Calculated properties

Formula  Symmetry  Case  Method  Remark  Result  expt.
B6 Cr1 Hf2  P-31m  tantalum-for-hafnium substitution, 1 in 6  GGA-PBEsol  -  average DOS within approximately ±0.4 eV of the Fermi level 0.272 states/eV per atom; spin polarization P close to the Fermi level 24.13 %; net spin magnetization integrated over the cell 5.792 μB; largest atomic spin magnetic moment 1.825 μB  -
Al1 Y1  -  (001) slab, about 11 Å thick, with Si for the outermost Al  GGA-PBEsol  -  average DOS within approximately ±0.2 eV of the Fermi level 0.912 states/eV per atom  -
Al1 Cu2 In1 S4  I-42m  zinc-for-copper substitution, 1 in 8  HSE06 hybrid DFT  doubtful: it includes the strain energy of another functional's geometry  substitution energy E_sub 0.80 eV  -
Ca3 Ni7 Si2  R-3m  -  optB86b-vdW  doubtful: it includes the strain energy of another functional's geometry  heat of formation -0.44 eV per atom  -
Cd18 S1 Se6 Te11  P31m  -  OFR2  -  theoretical max. energy gap near EF 0.476 eV; theoretical highest occupied to lowest unoccupied eigenvalue gap 0.476 eV  -
body-centered cubic vanadium  -  substitutional tin impurity, 1 in 32  TM  doubtful: it includes the strain energy of another functional's geometry  substitution energy E_sub -0.78 eV  -
Ba1 Pb4 S4 Te1  Imm2  -  MS1  -  hole effective mass (harmonic mean over directions) 0.137 m0  -
C1 In1 Zr6  R-3  (11-20) surface plane, 12.8 Å film  HSE06 hybrid DFT  -  WF 3.45 eV  -
Sc6Ru5  Immm  -  MACE-MPA-0 (machine-learned potential)  -  bulk modulus B0 116 GPa  -
N3 Y4  R-3m  (11-20) surface plane, 6.9 Å film  HSE06 hybrid DFT  doubtful: it includes the strain energy of another functional's geometry  surface energy σ 1.73 J/m2  -
Br2 Li1 Rb1  Immm  -  GGA-PBEsol  -  mean atomic volume 30.6 Å^3/atom  Br2 Li1 Rb1 (Cmcm): volume 31.56 Å³/atom (diffraction)
Bi1 Ga1 O6 Te1  P312  -  TM  doubtful: it includes the strain energy of another functional's geometry  heat of formation -1.51 eV per atom  -
Ga1 Ni1 V4  Cmmm  (100) surface plane, 3.9 Å film  GGA-PBEsol  -  WF 4.47 eV  -
Br1 F1 Rb1  I4/mmm  -  r2SCAN meta-GGA  -  bulk modulus B0 23 GPa  -
Cs5Hg19  I4/m  Au substituting for Hg (4-fold site), 1 in 19  HSE06 hybrid DFT  doubtful: it includes the strain energy of another functional's geometry  substitution energy E_sub 0.05 eV  -
In2SnMoO8  Cmmm  neutral Sn-on-In antisite, 24-atom cell  DFT-LDA  doubtful  net spin magnetization integrated over the cell 0.000 μB; largest atomic spin magnetic moment 0.001 μB  -
Ag2 B1 Ga1 O4  I-4  -  DD-r²SCANH  -  theoretical max. energy gap near EF 2.844 eV; theoretical highest occupied to lowest unoccupied eigenvalue gap 2.844 eV  -
In3BNP3  Cm  -  PBEsol+D3(BJ)  doubtful: it includes the strain energy of another functional's geometry  heat of formation -0.08 eV per atom  -
Cr1 F6 K2 Na1  Fm-3m  (110) surface plane, 8.8 Å film  r²SCAN+rVV10  -  electron affinity (EA) 2.30 eV  -
Ir4Ni  R-3m  (10-11) surface, 9.3 Å film  GGA-PBEsol  -  average DOS within approximately ±0.2 eV of the Fermi level 1.415 states/eV per atom  -
In1 Nb3  Pm-3n  hafnium-for-niobium substitution, 1 in 24  r2SCAN meta-GGA  doubtful: the cells may differ in a second way, such as a distortion that only some of them made, so their differences needn't come from the stated change  average DOS within approximately ±0.4 eV of the Fermi level 1.144 states/eV per atom  -
Zr3GaN  Cmcm  (110) surface, 9.7 Å film  r²SCAN+D3(BJ)-ATM  -  average DOS within approximately ±0.2 eV of the Fermi level 0.769 states/eV per atom  -
Au2 Ba1 S4 Sn1  I222  -  HISS  -  theoretical smallest valence-to-conduction band gap at the same k-point 2.571 eV; hole effective mass (harmonic mean over directions) 0.577 m0  -
Zn6S3Se2Te  Cm  -  r2SCAN meta-GGA  -  a-axis length 14.68 Å; unit-cell edge length b 3.963 Å; unit-cell parameter c 9.440 Å  -
Cr3 Hf1 N6 Ti2  P3m1  -  PBEsol+DMFT  -  max. long-lived d moment (PM state) 2.689 μB; maximum short-time (τ = 0) d-shell moment 2.960 μB  -
Mn1 Pt2 Ta1  I4/mmm  -  r2SCAN meta-GGA  -  average DOS within approximately ±0.2 eV of the Fermi level 0.510 states/eV per atom; Fermi velocity averaged over the Fermi surface 5.295 10⁵ m/s; spin polarization P close to the Fermi level -38.47 %; largest atomic spin magnetic moment 3.378 μB  -
Hf5 N4 O6 Zr1  Cm  neutral vacancy on the hafnium sublattice (site 4 of 5), 32-atom cell  r2SCAN meta-GGA  doubtful  net spin magnetization integrated over the cell 4 μB; largest atomic spin magnetic moment 1.249 μB  -
Al1 In1 N2  Pna2_1  (100) surface plane, 8.6 Å film  r2SCAN meta-GGA  -  ionization potential 5.42 eV  -
LuAgSn  -  (10-10) film, about 8 Å thick, with Li for the outermost Ag  GGA-PBEsol  -  WF 3.72 eV  -
Nb1 Ta3 V1  C2/m  -  TASK  -  average DOS within approximately ±0.2 eV of the Fermi level 1.310 states/eV per atom  -
Ag6 Nb1 Ta2  R-3m  -  HSE06 hybrid DFT  -  mean atomic volume 17.2 Å^3/atom  -
Al8 C3 N4  R-3m  silicon-for-carbon substitution (6-fold site), 1 in 9  HSE06 hybrid DFT  -  average DOS within approximately ±0.4 eV of the Fermi level 0.080 states/eV per atom  -